Computed values

At the DFT (r2SCAN) level, RuRhPt₂Al₄ (#99) shows a density of states within about 0.4 eV of the Fermi energy of 0.263 states/eV per atom.

According to DFT (PBEsol), a neutral Co vacancy (next to 6 Co, 2 Ru and 4 Ta) in Ta2Ru3Co3 (P4mm) (32-atom cell) has a density of states within about 0.4 eV of the Fermi energy of 1.141 states/eV per atom.

At the hybrid DFT (HSE06) level, Sr₂CaAu₂(100) (#127) (film thickness 12.1 Å) (remark: doubtful: it includes the strain energy of another functional's geometry) shows a surface energy of 0.60 J m-2.

At the HSE03 level, the (101) surface of Ag9Cu (P4/mmm) (11.3 Å film) shows a computed bandgap energy of 0.00 eV.

At the DFT (PBEsol) level, the (101) surface of Rh5Ni4 (I4/mmm) (9.9 Å film) shows a surface energy of 2.57 J m-2.

At the r²SCAN+rVV10 level, VPd₂NiGe₂(100) (#11) (film thickness 6.2 Å) shows a workfunction of 4.67 eV.

According to DFT (r2SCAN), neutral nitrogen in an interstitial position (Nᵢ) in Pd₆CuGa (#123) (32-atom cell, chemical potentials of the pure elements) has a formation energy E_f of 1.92 eV.

At the DFT (LDA) level, the (010) surface of SnSi2Ge3 (Cmc21) (10.5 Å film, hydrogen-capped) (remark: doubtful: it includes the strain energy of another functional's geometry) shows a surface formation energy with respect to the bulk and H₂ molecules of 0.065 J m-2.

At the PET-OMat-S (machine-learned potential) level, Sc₈Ag₄LiMg₂Cu (#44) shows a bulk modulus of 64 GPa.

According to HSE12, RbCrI₃(100) (#12) (film thickness 13.6 Å) (remark: doubtful: the cell's symmetry or starting geometry may have kept it from a lower structure) has a computed bandgap energy of 1.90 eV.

At the r²SCAN+rVV10 level, ScRh₃(311) (#221) (film thickness 7.0 Å) shows a density of states within about 0.2 eV of the Fermi energy of 0.990 states/eV per atom.

At the hybrid DFT (HSE06) level, Ta substituting for V in Ca3V2O8 (C2/m) (1 in 8) (remark: doubtful: the cell isn't fully relaxed) shows an energy of substitution of -0.58 eV.

At the DFT (PBEsol) level, Mn₂Te₃ (#193) shows a unit cell dimension a of 6.707 angstrom, a c-axis lattice parameter of 5.615 angstrom, a volumetric mass density of 7.481 g/cm^3, an average distance from each atom to its closest neighbor of 2.700 angstrom and a shortest interatomic distance d_min of 2.700 angstrom.

According to r²SCAN+D3(BJ), neutral oxygen in an interstitial position (Oᵢ) in GeC (#10) (periodic cell with 32 atoms) has a greatest distance moved by any host atom of 0.287 angstrom.

At the hybrid DFT (HSE06) level, Ba₂Zr₃O₈(110) (#12) (film thickness 5.7 Å) shows an E_vac − E_CBM of 1.23 eV.

At the r²SCAN+D3(BJ)-ATM level, Mg₂ZnO₃(010) (#40) (film thickness 7.9 Å) shows a surface energy of 1.00 J m-2.

According to SevenNet-0+D3(BJ) (machine-learned potential), sulfur substituting for nitrogen (S_N) in Ga₆NP₂As₃ (#6) (1-in-4 replacement) has an energy of substitution of -1.70 eV.

At the DFT (r2SCAN) level, the (100) surface of MgLaIrGe2 (I-4m2) (8.3 Å film) shows an average distance from each atom to its closest neighbor of 2.624 angstrom, an extent of the slab's atomic coordinates along the surface normal of 6.697 angstrom and a shortest interatomic distance d_min of 2.457 angstrom.

At the DFT (r2SCAN) level, a thin film exposing the (100) face of BaNi₂Si (around 10 Å in thickness) shows a density of states within about 0.2 eV of the Fermi energy of 0.579 states/eV per atom.

At the hybrid DFT (HSE06) level, YPd₂Si(101̄0) (#194) (film thickness 14.7 Å) (remark: doubtful: it includes the strain energy of another functional's geometry) shows a surface energy of 1.65 J m-2.

According to hybrid DFT (HSE06), Cs₂SrZn₂S₄ (#12) has an average volume per atom of 28.5 Å³/atom.

According to DFT (r2SCAN), Ca₂V₂O₇(110) (#12) (film thickness 16.7 Å) has a computed direct band gap of 3.569 eV. Experiment gives bulk Ca2V2O7 (P-1) a band gap of 2.67 eV (powder, UV-visible absorption edge).

According to DFT (r2SCAN), the (100) surface of TaPd3 (P21/m) (9.5 Å film) has an average distance from each atom to its closest neighbor of 2.675 angstrom, an extent of the slab's atomic coordinates along the surface normal of 8.258 angstrom and a shortest interatomic distance d_min of 2.595 angstrom.

At the SOGGA level, Sc₈Ta(001) (#139) (film thickness 9.0 Å) shows a density of states within about 0.2 eV of the Fermi energy of 1.649 states/eV per atom.

At the rev-vdW-DF2 level, CuSnS₃ (#11) shows a density of states within about 0.4 eV of the Fermi energy of 0.328 states/eV per atom.

At the DFT (r2SCAN) level, a (100) film of Sr2In2O5 (about 14 Å thick (on the ordered crystal's own axes), with Ca for the outermost Sr) shows a computed bandgap energy of 1.84 eV.

At the GAM level, Cd substituting for Ag in CaAgSeCl (R-3m) (1 in 8) (remark: doubtful: the moment doesn't fit the electron count, so bands are partly filled on this k-mesh) shows a cell spin magnetic moment of 0.778 μ_B and a maximum atom-resolved spin moment of 0.116 μ_B.

According to r²SCAN+D3(BJ)-ATM, a neutral thallium interstitial (Tlᵢ) in Fr₂ScTlBr₆ (#225) (30-atom cell, chemical potentials of the pure elements) has a formation energy E_f of 2.13 eV.

According to hybrid DFT (HSE06), MgPb₂Sn₂S₅ (#160) has a computed direct band gap of 0.579 eV.

According to hybrid DFT (HSE06), lithium substituting for zinc (Li_Zn) in ScZr₂Rh₄Zn (#166) (1-in-4 replacement) (remark: doubtful: it includes the strain energy of another functional's geometry) has an energy of substitution of 0.34 eV.

According to hybrid DFT (HSE06), InGa4P5 (I-4m2) has an average volume per atom of 21.3 Å³/atom.

According to DFT (PBEsol), BaCaCdSb₂(100) (#36) (film thickness 9.4 Å) has an ionization potential of 3.81 eV.